| formula | space group | system | lab value | theory | remark | result |
|---|---|---|---|---|---|---|
| Rb2SrSn2Se4 | C2/m | - | - | MACE-MPA-0 (machine-learned potential) | - | arithmetic mean of the Voigt and Reuss shear moduli 7.95 GPa; VRH Young's modulus 20.67 GPa; VRH Poisson's ratio 0.300; isotropic aggregate V$_P$ 2.525 km s⁻¹; transverse acoustic velocity v$_T$ in polycrystalline form 1.349 km s⁻¹; Θ$_D$ (elastic) 138.1 K |
| Ti$_5$In$_2$Sn | I4/mmm | - | - | SevenNet-l3i5 (machine-learned potential) | - | arithmetic mean of the Voigt and Reuss shear moduli 24.62 GPa; VRH Young's modulus 68.43 GPa; elastic stiffness constant C$_{11}$ 119.0 GPa; elastic stiffness constant C$_{12}$ 93.28 GPa; elastic stiffness constant C$_{13}$ 93.74 GPa; elastic stiffness constant C$_{33}$ 132.6 GPa |
| MnS | I-4m2 | - | MnS (NaCl type, Fm-3m): Debye temperature 419 K (from elastic constants) | PET-OMat-S (machine-learned potential) | doubtful | arithmetic mean of the Voigt and Reuss shear moduli 16.96 GPa; VRH Young's modulus 46.21 GPa; VRH Poisson's ratio 0.362; isotropic aggregate V$_P$ 4.960 km s⁻¹; transverse acoustic velocity v$_T$ in polycrystalline form 2.304 km s⁻¹; Θ$_D$ (elastic) 273.2 K |
| Y$_4$LaIn$_3$O$_{12}$ | P-1 | - | - | MACE-MPA-0 (machine-learned potential) | - | arithmetic mean of the Voigt and Reuss shear moduli 49.10 GPa; VRH Young's modulus 131.0 GPa; VRH Poisson's ratio 0.335; isotropic aggregate V$_P$ 5.716 km s⁻¹; transverse acoustic velocity v$_T$ in polycrystalline form 2.850 km s⁻¹; Θ$_D$ (elastic) 393.5 K |
| TaMoCN | P3m1 | ordered P3m1 structure with 19% unlike-atom pairs | - | PET-MAD-S 1.6 (machine-learned potential) | - | arithmetic mean of the Voigt and Reuss shear moduli 170.1 GPa; VRH Young's modulus 425.9 GPa; elastic stiffness constant C$_{11}$ 470.6 GPa; elastic stiffness constant C$_{12}$ 148.8 GPa; elastic stiffness constant C$_{13}$ 198.1 GPa; elastic stiffness constant C$_{33}$ 564.5 GPa |
| SnGe$_3$Te$_4$ | R-3m | - | SnGe3Te4 (alloy, R3m): shear modulus 16.5 GPa (resonant ultrasound spectroscopy at room temperature), Young's modulus 42.9 GPa (resonant ultrasound spectroscopy at room temperature) | SevenNet-0 (machine-learned potential) | - | arithmetic mean of the Voigt and Reuss shear moduli 30.71 GPa; VRH Young's modulus 76.73 GPa; elastic stiffness constant C$_{11}$ 89.03 GPa; elastic stiffness constant C$_{12}$ 21.67 GPa; elastic stiffness constant C$_{13}$ 40.71 GPa; elastic stiffness constant C$_{33}$ 75.04 GPa |
| YPd$_2$Al$_3$ | P6/mmm | - | - | PET-OMAD-S (machine-learned potential) | - | arithmetic mean of the Voigt and Reuss shear moduli 64.25 GPa; VRH Young's modulus 161.6 GPa; elastic stiffness constant C$_{11}$ 181.4 GPa; elastic stiffness constant C$_{12}$ 61.96 GPa; elastic stiffness constant C$_{13}$ 72.03 GPa; elastic stiffness constant C$_{33}$ 237.0 GPa |
| Ni2PdCuSn4 | P-3m1 | - | - | SevenNet-l3i5 (machine-learned potential) | - | arithmetic mean of the Voigt and Reuss shear moduli 19.34 GPa; VRH Young's modulus 54.42 GPa; elastic stiffness constant C$_{11}$ 112.0 GPa; elastic stiffness constant C$_{12}$ 98.33 GPa; elastic stiffness constant C$_{13}$ 75.33 GPa; elastic stiffness constant C$_{33}$ 154.7 GPa |
| TiGeSe | P4/nmm | - | - | PET-MAD-S 1.6 (machine-learned potential) | - | arithmetic mean of the Voigt and Reuss shear moduli 67.21 GPa; VRH Young's modulus 166.8 GPa; elastic stiffness constant C$_{11}$ 184.3 GPa; elastic stiffness constant C$_{12}$ 79.53 GPa; elastic stiffness constant C$_{13}$ 66.43 GPa; elastic stiffness constant C$_{33}$ 174.2 GPa |
| V$_5$In | Cmmm | - | - | PET-MAD-S 1.6 (machine-learned potential) | - | arithmetic mean of the Voigt and Reuss shear moduli 59.39 GPa; VRH Young's modulus 158.1 GPa; VRH Poisson's ratio 0.331; isotropic aggregate V$_P$ 5.784 km s⁻¹; transverse acoustic velocity v$_T$ in polycrystalline form 2.908 km s⁻¹; Θ$_D$ (elastic) 397.6 K |
| Ru$_2$RhNiAl$_4$ | P4mm | - | - | MACE-MPA-0 (machine-learned potential) | - | arithmetic mean of the Voigt and Reuss shear moduli 109.1 GPa; VRH Young's modulus 273.9 GPa; elastic stiffness constant C$_{11}$ 322.0 GPa; elastic stiffness constant C$_{12}$ 120.3 GPa; elastic stiffness constant C$_{13}$ 113.7 GPa; elastic stiffness constant C$_{33}$ 337.1 GPa |
| Ca$_2$CuGa$_3$Al$_4$ | P-4m2 | - | - | PET-OMat-S (machine-learned potential) | - | arithmetic mean of the Voigt and Reuss shear moduli 27.86 GPa; VRH Young's modulus 72.34 GPa; elastic stiffness constant C$_{11}$ 95.98 GPa; elastic stiffness constant C$_{12}$ 34.55 GPa; elastic stiffness constant C$_{13}$ 38.61 GPa; elastic stiffness constant C$_{33}$ 127.8 GPa |